| crystal | space group | case | theory | remark | result | observed |
|---|---|---|---|---|---|---|
| V3MnLi2O8 | R3m | - | PW91 | - | computed band gap E_g 0.31 eV | - |
| Nb2CaBaO6 | P4/mmm | +2.25% strain applied along the [100] axis | PBEsol | - | average DOS within approximately ±0.2 eV of the Fermi level 0.243 states/eV per atom; energy difference ΔE with respect to the unstrained lattice 5.195 meV atom⁻¹; axial stress under uniaxial loading (tensile positive) 5.742 GPa | - |
| Zr3N2O3 | Cmcm | +1.2% biaxial strain in the (001) plane | PBE | - | lattice constant a 4.111 Å; length of lattice vector b 10.82 Å; unit-cell parameter c 10.62 Å; theoretical density 4.918 g/cc; average nearest-neighbor distance ⟨d_NN⟩ 2.138 Å; minimum distance from O to its nearest neighbors 2.122 Å | - |
| zinc-blende CdS | F-43m | +1.5% uniaxial strain along [111] | HSE06 | - | computed band gap E_g 1.81 eV | unstrained CdS (cubic, F-43m): band gap = 2.5 eV (298 K) |
| Ge2SSe | R-3m | - | PET-OMAD-S (machine-learned potential) | - | G_Hill 35.05 GPa; isotropic Young's modulus in the Voigt–Reuss–Hill (VRH) scheme 89.29 GPa; elastic tensor component C11 110.7 GPa; elastic tensor component C12 33.73 GPa; elastic tensor component C13 53.14 GPa; elastic tensor component C33 91.08 GPa | - |
| TaInSn2O6 | P4/mmm | - | LDA | - | computed band gap E_g 1.50 eV | - |
| Sb2S3 | R-3m | +1.5% equibiaxial strain in (0001), other strain components zero | PBE+D3(BJ) | without LO-TO splitting | highest phonon wavenumber at q = 0 (without LO–TO splitting) 277 cm⁻¹ | - |
| lanarkite-type MoPb2O5 | - | +1% strain applied along the [010] axis | r²SCAN | - | lattice constant a 14.19 Å; length of lattice vector b 5.879 Å; unit-cell parameter c 7.350 Å; theoretical density 6.979 g/cc; average nearest-neighbor distance ⟨d_NN⟩ 1.977 Å; minimum distance from O to its nearest neighbors 1.767 Å | MoPb2O5 (C2/m): a = 14.217, b = 5.787, c = 7.329 Å (powder X-ray diffraction, on the paper's own axes); unstrained MoPb2O5 (C2/m): density = 7.1 g/cm³ (single crystal) |
| Zn7S6Se | Imm2 | -1% (001) biaxial strain | LDA | - | hole effective mass (harmonic mean over directions) 0.410 mₑ; energy difference ΔE with respect to the unstrained lattice 1.072 meV atom⁻¹; mean in-plane normal stress in the tension-positive convention -0.938 GPa | - |
| AlBN2 | P-6m2 | - | WC | - | computed band gap E_g 2.22 eV | - |
| Hf2SrSnO6 | Amm2 | - | PBE | - | theoretical density 7.535 g/cc; average nearest-neighbor distance ⟨d_NN⟩ 2.116 Å; lattice constant a 8.280 Å; length of lattice vector b 5.863 Å; unit-cell parameter c 5.986 Å; ⟨d_NN⟩ (Sn site, 12-fold coordination) 2.971 Å | - |
| GaInSc2O6 | P-3m1 | -1.5% strain applied along the [11-20] axis | PBE | - | hole effective mass (harmonic mean over directions) 0.674 mₑ; energy difference ΔE with respect to the unstrained lattice 0.642 meV atom⁻¹; axial stress under uniaxial loading (tensile positive) -1.085 GPa | - |
| B4P3N | P-43m | - | GW (G0W0 from PBEsol) | - | computed E_g (direct) 1.313 eV | - |
| Ga3ScN4 | Pm | - | PBEsol | doubtful | hole effective mass (harmonic mean over directions) 0.530 mₑ | - |
| Sn5Si3 | P3m1 | +0.75% biaxial strain in the (0001) plane | GFN1-xTB (tight binding) | - | V/N 29.4 Å3/atom | - |
| TaBSn2 | P3m1 | - | r²SCAN | - | computed band gap E_g 0.00 eV | - |